Computed values

compound & space group & system & functional & remark & result & measured \\
\hline
rubidium aluminate (110) & No. 122 & 15.8 Å slab & HSE06 hybrid DFT & - & surface energy per unit area 1.2 J/m² & - \\
Heusler ScPd2Al (110) & No. 225 & 8.9 Å slab & r2SCAN meta-GGA & doubtful & DOS within ~0.2 eV of EF 0.528 states/eV per atom & - \\
LaHfRh2 & No. 123 & neutral lanthanum-on-hafnium antisite defect, 32-atom simulation cell & HSE06 hybrid DFT & - & DOS within ~0.4 eV of EF 0.626 states/eV per atom & - \\
Sn2Si3C2Ge3 & No. 5 & indium-on-tin substitution, sublattice concentration 1/6 & GGA-PBEsol & - & substitutional energy 0.3 eV & - \\
selenium (010) & No. 63 & 7.8 Å slab & GGA-PBEsol & - & E_vac − EF 5.0 eV & Se (gray, P3121): work function 5.9 eV (listed as electronic, not thermal, work function) \\
La3Sb2S & No. 164 & - & GGA-PBEsol & - & heat of formation -1.6 eV/atom & - \\
CuGa3Ge & No. 152 & - & PET-OMat-S (machine-learned potential) & - & bulk elastic modulus 61 GPa & - \\
Fe4CoPdNi2 & No. 107 & - & r2SCAN meta-GGA & - & isotropic aggregate VS 2.626 km s⁻¹; θD from the mean sound velocity 384.7 K & - \\
Nb4ZnSnC2 & P-6m2 & Li substituting for Zn, 1 in 4 & r2SCAN meta-GGA & - & DOS within ~0.4 eV of EF 0.496 states/eV per atom & - \\
germanium telluride & No. 156 & - & r2SCAN+rVV10 & - & cell volume per atom 31 Å^3/atom & GeTe (Fm-3m): volume 27.16 Å³/atom (diffraction) \\
TiNb2B2 & No. 127 & - & PBEsol+DMFT & - & largest screened d-shell local moment in the paramagnetic phase 0.166 μ_B; largest instantaneous d-shell magnetic moment 1.698 μ_B; quasiparticle mass renormalisation 1.123 & - \\
Ba2TiSnO6 & No. 225 & - & r2SCAN+SOC & - & calculated band gap 3.4 eV & - \\
Mn2Fe4CoPd5 & No. 25 & - & PET-OMat-S (machine-learned potential) & not the ground state & heat of formation 0.0 eV/atom & - \\
Co2PtNi3 & R-3m & - & GGA-PBEsol & - & magnetic moment 0.9 μ_B/atom & - \\
Pb3Sn2Se5 & No. 71 & - & GGA-PBEsol & - & cell volume per atom 28 Å^3/atom & - \\
CdC4N2H4Cl2 & C2/m & (100) surface, 11.5 Å film & MS-B86bl & - & electron affinity χ 3.7 eV & - \\
InTe & Fm-3m & Ru substituting for In, 1 in 16 & HSE06 hybrid DFT & - & DOS within ~0.4 eV of EF 0.351 states/eV per atom & - \\
famatinite-type InGa3N4 & - & neutral fluorine interstitial, 32-atom supercell, elemental reference states & PET-MAD-S 1.6 (machine-learned potential) & - & defect formation energy 0.2 eV & - \\
strontium arsenide (010) & No. 71 & 8.9 Å slab & sX-LDA & - & calculated band gap 0.3 eV & - \\
Ti3Ir & No. 225 & - & r2SCAN+SOC & - & heat of formation -0.6 eV/atom & - \\
ScZr8 & - & slab model of the (001) surface, ~9 Å thick & GGA-PBEsol & - & E_vac − EF 3.9 eV & - \\
TiTa3Nb2C3 & P3m1 & neutral C vacancy (site 1 of 3), 36-atom cell & r2SCAN+rVV10 & - & DOS within ~0.4 eV of EF 0.563 states/eV per atom & - \\
Co3GaAl2 (110) & No. 123 & 8.0 Å slab & r2SCAN meta-GGA & doubtful: it includes the strain energy of another functional's geometry & surface energy per unit area 2.2 J/m² & - \\
Nb2FeGa3 & No. 194 & ruthenium-on-iron substitution, sublattice concentration 1/6 & r2SCAN meta-GGA & - & DOS within ~0.4 eV of EF 0.462 states/eV per atom; spin polarization P close to the Fermi level -16.41 %; cell spin magnetic moment 10.65 μ_B; highest spin magnetic moment among all atomic sites 2.086 μ_B & - \\